Computed values

Formula, Symmetry, Functional, Volume [Å³/atom], lab value
Ba2CuO2Br2, P21/m, r2SCAN+rVV10, 24, -
FeBe3, Pmmn, r²SCAN, 8, -
BaRb₂S₂, "P3̄m1, #164", r²SCAN, 36, -
PtYSb, "F4̄3m, #216", r²SCAN, 24, volume = 23.05 Å³/atom (diffraction)
GaReRu₂, "Fm3̄m, #225", r²SCAN, 14, -
AlEuSiN₃, "Cc, #9", r²SCAN, 12, -
Cs2KAgF6, Fm-3m, r²SCAN, 20, volume = 19.31 Å³/atom (diffraction)
Rh₂FeHf, "Fm3̄m, #225", r²SCAN, 15, -
Pd₂CdF₆, "I4₁/amd, #141", r²SCAN, 16, -
CoLiSeCl, "P4/nmm, #129", r2SCAN+rVV10, 18, -
SrAu4Cd2, I4/mmm, r²SCAN, 21, -
AgNa₄Br₅, "I4/mmm, #139", r2SCAN+rVV10, 25, -